DFT results

| formula | symmetry | system | method | result | experimental value |
|---|---|---|---|---|---|
| CoGa2O4 | P4122 | - | r2SCAN | net moment 0.21 μB per atom | - |
| (001) Ni3IrSi4 surface | No. 11 | no spin | RPBE | surface energy 1.50 J/m² | - |
| MgZnO2 | Pnma | - | HSE06 | calculated least direct gap 3.07 eV | MgZnO2 (alloy, P63mc): band gap = 4.5 eV (film) |
| Ta2P4O15 | No. 4 | - | HSE06 | calculated band gap 5.84 eV | - |
| vysotskite (PdS) | P42/m | slab: large | RPBE | adsorption energy of CO by RPBE -1.018 eV | - |
| scheelite-type lead(II) molybdate | - | - | HSE06 | net moment 0.00 μB per atom | - |
| Bi2In4Se9 | No. 11 | - | DD-RSH-CAM with spin-orbit coupling | calculated excess of the least direct gap over the band gap by DD-RSH-CAM 0.07 eV | - |
| Ag3Hg2In3Te8 | P-4 | - | HSE06 | calculated band gap 0.65 eV | - |
| Tl3BO3 (thallium(I) orthoborate) | No. 176 | - | r2SCAN | calculated least direct gap 1.79 eV | - |
| (51-2) RbBi4Se7 surface | No. 12 | - | r2SCAN | surface energy 0.22 J/m² | - |
| Au8Sc7NbS16 | C2/m | - | r2SCAN | energy of formation -1.30 eV per atom | - |
| BaGaAlSe4 | P4/nbm | - | r2SCAN+rVV10, without spin-orbit coupling, over all directions | mean electron mass 0.34 electron masses | - |